Crystal  Symmetry  Functional  Remark  Energy of formation [eV/atom]  measured
Na4CrPtF12  R-3m  DFT (PBE)  -  -2.30  -
In2TeS  R-3m  DFT (PBEsol)  -  -0.34  -
K₄NiBi₂  C222₁  DFT (PBE)  -  -0.17  -
HgSO₄  Pmn2₁  DFT (PBE)  doubtful: it includes the strain energy of another functional's geometry  -1.01  formation enthalpy -707.4 kJ/mol (powder, standard thermochemical table)
Al₃NAs₂  I-4m2  PW91  -  -0.59  -
Mg₂GeSiO₆  R3  RPBE  doubtful: it includes the strain energy of another functional's geometry  -2.18  -
TiS  P63/mmc  DFT (PBEsol)  -  -1.60  formation enthalpy -282.1 kJ/mol, or -1.462 eV/atom (298.15 K)
BaCdOSe  Pm  DFT (PBE)  -  -1.53  -